How well do first-principles methods describe NaBaP3O9 (P212121)?

Volume: calculated: BEEF-vdW 14.77 Å³/atom; DFT (PBEsol) 14.12 Å³/atom; DFT-LDA 13.3 Å³/atom; HSE06 hybrid DFT 14.43 Å³/atom; PBE0 14.41 Å³/atom; r2SCANh 14.03 Å³/atom; BLYP 15.32 Å³/atom; optB86b-vdW 13.95 Å³/atom; HSEsol 13.93 Å³/atom; B3LYP 14.81 Å³/atom; rev-vdW-DF2 14.06 Å³/atom; r2SCAN+D3 13.76 Å³/atom; r2SCAN meta-GGA 14.08 Å³/atom; DFT (PBE) 14.81 Å³/atom | experiment: 14.02 Å³/atom (diffraction)